Task: estimate the DFT-PBEsol result for YLaO3 [No. 156] (+1% uniaxial strain along [0001]).
Answer: volume per atom 14.7 Å³/atom

Q: What does PET-OMAD-S (machine-learned potential) give for MoTiBa2O6 [No. 123] (-1% biaxial strain in the (001) plane)?
A: The volume per atom is 12.6 Å³/atom.

Q: What does rigid-ion Morse (force field) give for SnTi3O8 [No. 12] (+2.4% biaxial strain in the (001) plane)?
A: The volume per atom is 11.1 Å³/atom.

Task: estimate the DFT (LDA) result for InGaO3 [R32].
Answer: volume per atom 10.9 Å³/atom
Measurements on InGaO3 (P63/mmc) find a volume of 11.42 Å³/atom (diffraction).

Q: What does DFT-PBE give for Pt2Ni2GeSi3 [Pm] (-2% biaxial strain in the (010) plane)?
A: The volume per atom is 14.0 Å³/atom.

Task: estimate the DFT-r2SCAN result for face-centered cubic Mg.
Answer: volume per atom 22.6 Å³/atom
As measured, Mg (P63/mmc) has a volume of 23.79 Å³/atom (diffraction).

Q: What does SevenNet-l3i5 (machine-learned potential) give for ZrTiBa2O6 [No. 225]?
A: The volume per atom is 14.2 Å³/atom.

Task: estimate the DFT-PBEsol result for Cu3AgTi4 [No. 38] (+1% biaxial strain in the (001) plane).
Answer: volume per atom 14.6 Å³/atom